DFT results

γ′-Fe4N (Pm-3m) by HSE06 hybrid DFT => magnetic moment 2.28 μB/atom; vs lab value: saturation moment per atom 1.78 μB (0 K, absolute saturation)
Sc2Co (I4/mcm) by vdW-DF3-opt2 => lattice parameter a 6.223 Å, lattice parameter c 5.592 Å; vs lab value: a = 6.375, c = 5.616 Å (CuAl2 type)
rock-salt RbBr (Fm-3m), on the r2SCAN+rVV10 structure by QSGW => theoretical E_g (direct) 8.55 eV; vs lab value: band gap 7.7 eV (single crystal)
C15b Ni5Zr by HSE06+D3 => lattice parameter a 6.586 Å; vs lab value: a = 6.702 Å (C15b)
CsDyZnTe3 (Cmcm), on the r2SCAN+rVV10 structure by B3LYP (remark: 4f levels left out) => theoretical energy band gap 2.50 eV; vs lab value: band gap 2.12 eV (approximate value)
TiCoSn (F-43m) by B3LYP => V/N 18.2 Å³/atom; vs lab value: volume 17.97 Å³/atom (diffraction)
A15 GaCr3 by HSE06 hybrid DFT => lattice parameter a 4.990 Å; vs lab value: a = 4.64 Å (Cr3Si type)
KAsSe2 (Cc, monoclinic) by r2SCAN+rVV10 => lattice parameter a 7.720 Å, length of lattice vector b 10.449 Å, lattice parameter c 12.673 Å, lattice parameter β 108.74 °
EuF3 (Pnma, orthorhombic) by MACE-MPA-0 (a learned potential that was trained on PBE), at its own relaxed structure and not DFT's => ΔH_f -3.46 eV/atom; vs lab value: formation enthalpy -1638 kJ/mol
Mn3Sm2Sb4S12 (C2/m, monoclinic) by HSE06+D3 (remark: D3 may have made this false; 4f levels left out) => theoretical E_g (direct) 1.83 eV; vs lab value: optical gap 1.5 eV
Au2V (Cmcm, orthorhombic) by optB88-vdW => ΔH_f -0.05 eV/atom
EuKGeS4 (P21, monoclinic) by HSE06+D3 => magnetic moment 0.86 μB/atom
rock-salt RbCl by PET-OMat, harmonic, on a structure that the potential relaxed and DFT didn't => frequency of the q = 0 transverse optical mode 101 cm⁻¹; vs lab value: zone-centre TO phonon 116 cm⁻¹ (infrared reflectivity oscillator fit)
perovskite MnEuO3 by GGA-PBEsol => lattice parameter a 5.353 Å, length of lattice vector b 7.562 Å, lattice parameter c 5.337 Å; vs lab value: a = 5.866, b = 7.448, c = 5.34 Å (diffraction, on the paper's own axes)
brownmillerite Fe2Ca2O5 by PBE0 => bulk elastic modulus 138 GPa
CaWO4 (I41/a) by BEEF-vdW => ΔH_f -2.71 eV/atom; vs lab value: formation enthalpy -1645.2 kJ/mol, or -2.8418 eV/atom (single crystal, 298 K)